Task: estimate the PBE+D3 result for calcite (calcium carbonate).
Answer: theoretical E_gap 5.1 eV

Task: estimate the r2SCAN0 result for orthorhombic Bi1 O9 Sm1 W2 [Pnma] (geometry optimized with r2SCAN) (remark: 4f levels left out).
Answer: theoretical E_gap 5.4 eV

Q: What does DFT (PBE) give for perovskite sodium manganese trifluoride?
A: The theoretical E_gap is 2.3 eV.

Q: What does LC-ωPBE give for orthorhombic Na2 S6 Sn2 Zn1 [Fdd2] (r2SCAN+rVV10 optimized structure)?
A: The theoretical E_gap is 7.8 eV.
Experimentally, it has a band gap of 2.71 eV (orthorhombic).

Q: What does optB88-vdW give for monoclinic tin selenohypodiphosphate (Sn2P2Se6) [P21/c]?
A: The theoretical E_gap is 1.2 eV.
Experimentally, it has a band gap of 1.73 eV (single crystal).

Task: estimate the r2SCAN+rVV10 result for cubic lithium sulphide.
Answer: theoretical E_gap 3.8 eV

Task: estimate the BLYP result for double perovskite strontium yttrium niobate.
Answer: theoretical E_gap 3.3 eV
As measured, it has a band gap of 3.9 eV (powder, diffuse reflectance).

Task: estimate the r2SCAN meta-GGA result for triclinic Fe1 Ge1 H6 O6 [P1].
Answer: theoretical E_gap 1.2 eV

Task: estimate the PBE0 result for CdI2-type magnesium iodide [P-3m1].
Answer: theoretical E_gap 5.3 eV

Q: What does PBEsol with ACBN0's U's give for trigonal Bi4 Ge1 Te7 [P-3m1] (r2SCAN+rVV10 optimized structure)?
A: The theoretical E_gap is 0.9 eV.
In experiments on it, the band gap is 0.21 eV (powder, temperature dependence of resistivity in the intrinsic region).

Task: estimate the HSE06, corrected for spin-orbit coupling result for zinc-blende CdTe [F-43m].
Answer: theoretical E_gap 1.2 eV
Experiment gives CdTe (F-43m) a band gap of 1.5 eV (zinc blende).

Task: estimate the B3LYP result for rhombohedral gadolinium iron borate (GdFe3(BO3)4) [R32].
Answer: theoretical E_gap 3.6 eV

Task: estimate the LC-ωPBE result for double perovskite cesium sodium bismuth chloride (r2SCAN+rVV10 optimized structure).
Answer: theoretical E_gap 9.5 eV
When Cs2NaBiCl6 (Fm-3m) is measured, the optical gap is 3.42 eV (UV-vis absorption).

Task: estimate the HSE06, corrected for spin-orbit coupling result for orthorhombic Ba2 Gd1 In1 Te5 [Cmc21].
Answer: theoretical E_gap 1.2 eV

Task: estimate the rVV10 result for trigonal Ag2 Rb1 S4 Sb1 [P3221].
Answer: theoretical E_gap 0.4 eV

Q: What does HSEsol give for filled skutterudite CeFe4P12?
A: The theoretical E_gap is 0.0 eV.
When it is measured, the band gap is 0.1 eV (filled skutterudite, NMR).